Simulation summary

crystal; space group; case; method; remark; result; measured
InAl5Ga6As3Sb9; Cm; -; r2SCAN; -; "avg. distance from Al to its 4 NNs 2.619 Å; avg. distance from In to its 4 NNs 2.735 Å"; -
Sn2Cu3Ni3; P-6m2; -; MACE-MPA-0 (machine-learned potential); -; "elastic stiffness coefficient c44 49.64 GPa; VRH Poisson's ratio 0.330"; -
monoclinic HfO2; P21/c; (001) surface, 5.2 Å film; HSE06@PBE; -; ionization potential (IP) 8.4 eV; -
ScAl3O6; P-3m1; -; SevenNet-l3i5 (machine-learned potential); -; mean atomic volume 10 Å³/atom; -
ordered Ge2.5Si0.5N4; F-43m; Ga atom occupying a Ge lattice site (4-fold site), site fraction 1/10; r2SCAN; -; "calculated widest gap in the density of states around EF 2.436 eV; calculated ε(lowest unoccupied) − ε(highest occupied) 0.000 eV"; -
TiHfN; Cmmm; (100) surface, t_film = 13.9 Å; r2SCAN; doubtful: it includes the strain energy of another functional's geometry; surface energy 2.2 J/m^2; -
Ni2CoAl6; P-31m; -; PBE; doubtful: it includes the strain energy of another functional's geometry; enthalpy of formation -0.3 eV atom⁻¹; -
PtSb2; P-3m1; (10-10) surface, t_film = 3.5 Å; PBE; -; work function 4.7 eV; -
CuCrS2; R3m; -; r2SCAN; -; enthalpy of formation -0.8 eV atom⁻¹; -
BiNa3O4; P2/c; Hg atom occupying a Na lattice site (site 3 of 3), site fraction 1/12; PBEsol; doubtful; calculated widest gap in the density of states around EF 0.572 eV; undoped BiNa3O4 (monoclinic, P2/c): band gap 2.61 eV (powder)
PtPd5Ge3; Amm2; (010) surface, t_film = 5.8 Å; PBEsol; -; "average nearest-neighbor distance 2.471 Å; film thickness t from the outermost nuclear positions 4.196 Å; minimum distance between any two atoms 2.452 Å"; -
Cd3SSeTe; P3m1; neutral Se interstitial, 24-atom cell, from the pure elements; PET-MAD-S 1.6 (machine-learned potential); -; formation energy 1.3 eV; -